DFT results

According to DFT-PBEsol, a two-dimensional structure of ordered GeS0.5Se1.5 (on the lattice of Sn2SSe3) has a calculated direct band gap of 0.453 eV.

According to PBEsol+D3(BJ), BiCaS2F (P4/nmm) has a calculated direct band gap of 0.779 eV.

According to DFT-PBEsol, HfSiO4 (Cmmm) (at 3 GPa) has a calculated direct band gap of 1.867 eV.

According to WC, a sheet of PbSn3O4 has a calculated direct band gap of 2.775 eV.

At the HSEsol level, HfSnO4 (P-42_1m) (on the lattice of SnGeO4) shows a calculated direct band gap of 5.627 eV.

At the DFT-PBEsol level, ordered Ga0.75Al0.25N (R-3m) shows a calculated direct band gap of 1.382 eV. Experimentally, Ga0.75Al0.25N (alloy, P63mc) has a band gap of 3.95 eV (film, 106 nm, 300 K, spectroscopic ellipsometry).

At the hybrid DFT (HSE06) level, cubic GeTe (Fm-3m) shows a calculated direct band gap of 0.347 eV.

According to AM05, HfNF (F-43m) (-3.6% uniaxial strain along [111]) has a calculated direct band gap of 4.135 eV.

At the DFT (LDA) level, Al3SbAs2 (P3m1) (-4.5% biaxial strain in the (0001) plane) (remark: doubtful: the gap is so narrow that the bands may be crossed or inverted) shows a calculated direct band gap of 0.770 eV.

According to TPSS, cubic PbTiO3 (Pm-3m) has a calculated direct band gap of 1.654 eV.

At the DFT-PBE level, cubic BaTiO3 (Pm-3m) (at 6 GPa) shows a calculated direct band gap of 1.903 eV. Measurements on BaTiO3 (Pm-3m) at ambient pressure find a band gap of 3.41 eV (thermal gap from high-temperature equilibrium conductivity (above 600 C), conductivity minimum vs PO2).

According to HSEsol, beta-SbO2 (C2/c) has a calculated direct band gap of 3.373 eV. When SbO2 (Pna21) is measured, the band gap is 3.26 eV (powder, UV-vis absorption at room temperature).